Within G0W0 from HSE06, K3CdB5O10 (P21/c) (on the r2SCAN structure) is found to have a calculated band gap of 7.58 eV. Measurements on Bi2Fe4O9 (Pbam) find an ordered moment of 3.73 μB (single crystal, for Fe, 15 K, single-crystal neutron diffraction). Bi2Fe4O9 (Pbam) was studied in revPBE, where its spin moment of Fe equals 3.61 μB and its spin moment of O equals 0.17 μB. Within HSEsol, perovskite RbMnF3 (Pm-3m) is found to have a spin moment of Mn of 4.23 μB. As measured, K2Hg3Sn2S8 (Aea2) has a band gap of 2.4 eV (α, orthorhombic). Within G0W0 from r²SCAN, plus r²SCAN's shift by spin-orbit coupling, orthorhombic K2Hg3Sn2S8 (Aea2) (cell and ions relaxed in r2SCAN+rVV10) is found to have a calculated band gap of 2.50 eV.